{"compound": "rhombohedral potassium niobate", "method": "PET-OMAD-S (machine-learned potential)", "mean phonon thermal conductivity κph at a temperature of 300 K [W/(m K)]": 8.723, "lattice thermal conductivity perpendicular to the c axis at 300 K [W/(m K)]": 8.727, "lattice thermal conductivity κL along c at 300 K [W/(m K)]": 8.714, "directionally averaged lattice thermal conductivity at 300 K without isotope scattering [W/(m K)]": 8.770, "experiment": "KNbO3 (orthorhombic, Amm2): thermal conductivity 4 W/(m K)"}
{"compound": "AgLi", "space_group": "No. 141", "system": "at the lattice parameters of AgAl", "method": "GGA-PBEsol", "calculated Eg [eV]": 0.0}
{"compound": "LaRuSi3", "space_group": "No. 107", "method": "GGA-PBEsol", "DOS near EF (about ±0.2 eV) [states/eV per atom]": 0.363, "direction-averaged ωp [eV]": 4.212, "intraband plasma frequency ωp (E ∥ ab) [eV]": 3.812, "Drude plasma frequency for light polarized along c [eV]": 4.916, "directionally averaged resistivity–mean free path product [10⁻¹⁶ Ω m²]": 16.69, "basal-plane ρλ [10⁻¹⁶ Ω m²]": 20.25}
{"compound": "hexagonal Li3P", "space_group": "P63/mmc", "system": "+1.5% biaxial strain in the (11-20) plane, other dimensions held", "method": "GGA-PBEsol", "calculated smallest valence-to-conduction band gap at the same k-point [eV]": 2.033}
{"compound": "rhombohedral aluminum carbide", "system": "ε_[0001] = +1.5%, uniaxial", "method": "LDA", "ΔE vs. the undeformed cell [meV atom⁻¹]": 2.803, "stress along the uniaxial loading direction (positive for tension) [GPa]": 5.367}
{"compound": "CsCl-type CoGa", "method": "r²SCAN", "electron-phonon resistivity at 300 K [μΩ cm]": 7}
{"compound": "potassium azide", "space_group": "No. 166", "method": "mBJ", "remark": "doubtful", "reciprocal of the direction-averaged inverse hole effective mass [m_e]": 3.876}
{"compound": "RbO3I", "space_group": "R3m", "method": "GGA-PBEsol", "calculated Eg [eV]": 2.4, "experiment": "band gap 4.0 eV (powder)"}
{"compound": "ordered Ga0.25Al0.75N", "space_group": "No. 115", "system": "ε_[001] = +3%, uniaxial", "method": "GGA-PBEsol", "cell volume per atom [Å3/atom]": 11}
{"compound": "GaB2N2P", "space_group": "I-4m2", "system": "+1.2% biaxial strain in the (001) plane", "method": "HSE03", "calculated Eg [eV]": 1.6}
{"compound": "SrGaSnH", "space_group": "No. 156", "method": "LDA", "calculated smallest valence-to-conduction band gap at the same k-point [eV]": 0.540}
{"compound": "omeiite (OsAs2)", "space_group": "Pnnm", "method": "r²SCAN", "cell volume per atom [Å3/atom]": 17, "experiment": "volume 16.66 Å³/atom (298 K, diffraction)"}
{"compound": "Ga2InP3", "space_group": "No. 156", "method": "PET-MAD-S 1.6 (machine-learned potential)", "mean phonon thermal conductivity κph at a temperature of 300 K [W/(m K)]": 37.81, "lattice thermal conductivity perpendicular to the c axis at 300 K [W/(m K)]": 41.40, "lattice thermal conductivity κL along c at 300 K [W/(m K)]": 30.63, "directionally averaged lattice thermal conductivity at 300 K without isotope scattering [W/(m K)]": 39.06}
{"compound": "rock-salt barium selenide", "system": "under biaxial strain of +1% in the (001) plane, other dimensions fixed", "method": "GW (G0W0 from PBE)", "calculated Eg [eV]": 3.0, "experiment": "unstrained BaSe (Fm-3m): band gap 3.7 eV"}
{"compound": "TaC2", "space_group": "No. 191", "system": "at the lattice parameters of TaB2", "method": "GGA-PBEsol", "minimum optical phonon frequency ω_min at the Γ point (imaginary modes negative) [cm⁻¹]": -713.0}
{"compound": "B2 MgTl", "space_group": "No. 221", "method": "GGA-PBEsol", "bulk modulus B0 [GPa]": 40}